r²SCAN+U+rVV10 predicts that K₄Ti₄OI₁₂ in Cm has a gap slope with pressure of -3.6 meV/GPa, a computed gap slope with log volume of 0.06 eV, a computed least direct gap slope with log volume of -0.05 eV, a log moment slope with log volume of 0.10 and a hydrostatic bulk modulus of 16.7 GPa.

r2SCAN gives Li₂NbF₆ in P3̄1m a gap slope with pressure of -10.2 meV/GPa, a computed gap slope with log volume of 0.67 eV, a computed least direct gap slope with log volume of 0.45 eV, a log moment slope with log volume of 0.03 and a hydrostatic bulk modulus of 65.5 GPa.

r²SCAN+U gives Mg2VO2(BO3) in Pbam a gap slope with pressure of -1.6 meV/GPa, a computed gap slope with log volume of 0.27 eV, a computed least direct gap slope with log volume of 0.71 eV, a log moment slope with log volume of 0.13 and a hydrostatic bulk modulus of 170 GPa.

r2SCAN gives BaCa(BO₃)F (BCBF) in Cm a gap slope with pressure of 48.8 meV/GPa, a computed gap slope with log volume of -3.79 eV, a computed least direct gap slope with log volume of -4.15 eV and a hydrostatic bulk modulus of 77.7 GPa.

r2SCAN gives qatranaite (CaZn₂(OH)₆·2H₂O) a gap slope with pressure of 59.7 meV/GPa, a computed gap slope with log volume of -2.00 eV, a computed least direct gap slope with log volume of -2.00 eV and a hydrostatic bulk modulus of 33.5 GPa.

r2SCAN gives ordered BaHf₀.₅Zr₀.₅N₂ in P4mm a gap slope with pressure of -14.9 meV/GPa, a computed gap slope with log volume of 1.60 eV, a computed least direct gap slope with log volume of 1.58 eV and a hydrostatic bulk modulus of 107 GPa.

r2SCAN predicts that NaSi2O4(OH)·H2O in Fdd2 has a gap slope with pressure of 89.2 meV/GPa, a computed gap slope with log volume of -3.95 eV, a computed least direct gap slope with log volume of -4.14 eV and a hydrostatic bulk modulus of 44.3 GPa.

r²SCAN+rVV10 gives C₆H₁₈B₃Cl₆N₃Si₃ in R3c a gap slope with pressure of 135 meV/GPa, a computed gap slope with log volume of -1.39 eV and a hydrostatic bulk modulus of 10.3 GPa.

r2SCAN predicts that RbGa₂P₅O₁₆ in Pc has a gap slope with pressure of 90.0 meV/GPa, a computed gap slope with log volume of -4.84 eV, a computed least direct gap slope with log volume of -4.84 eV and a hydrostatic bulk modulus of 53.8 GPa.

r2SCAN predicts that Gd2S3-type yttrium oxide has a gap slope with pressure of -14.4 meV/GPa, a computed gap slope with log volume of 2.20 eV, a computed least direct gap slope with log volume of 2.20 eV and a hydrostatic bulk modulus of 153 GPa. Experimentally, Y2O3 (C-type cubic bixbyite, Ia-3) has a bulk modulus of 147 GPa (powder, high-pressure XRD).

r²SCAN+rVV10 predicts that MgHgSe2 in Pna21 has a gap slope with pressure of 54.6 meV/GPa, a computed gap slope with log volume of -2.80 eV, a computed least direct gap slope with log volume of -2.80 eV and a hydrostatic bulk modulus of 51.4 GPa.

r²SCAN+rVV10 gives C9H9N3O4 in P-1 a gap slope with pressure of -119 meV/GPa, a computed gap slope with log volume of 1.70 eV, a computed least direct gap slope with log volume of 1.00 eV and a hydrostatic bulk modulus of 14.4 GPa.

r2SCAN predicts that Ag₂CuAsS₄ in I4̄ has a gap slope with pressure of 37.5 meV/GPa, a computed gap slope with log volume of -2.44 eV, a computed least direct gap slope with log volume of -2.38 eV and a hydrostatic bulk modulus of 65.1 GPa.

r2SCAN predicts that Ca3Sn2O7 in Cmc21 has a gap slope with pressure of 59.5 meV/GPa, a computed gap slope with log volume of -8.74 eV, a computed least direct gap slope with log volume of -8.56 eV and a hydrostatic bulk modulus of 147 GPa.

r2SCAN predicts that Y2SnF8 in C2/m has a gap slope with pressure of 39.7 meV/GPa, a computed gap slope with log volume of -2.57 eV, a computed least direct gap slope with log volume of -0.40 eV and a hydrostatic bulk modulus of 64.6 GPa.

r²SCAN+U gives Ba₂Mn₂PO₃F₇ in P2₁/c a gap slope with pressure of 22.1 meV/GPa, a computed gap slope with log volume of -1.23 eV, a computed least direct gap slope with log volume of -1.28 eV, a log moment slope with log volume of 0.02 and a hydrostatic bulk modulus of 55.8 GPa.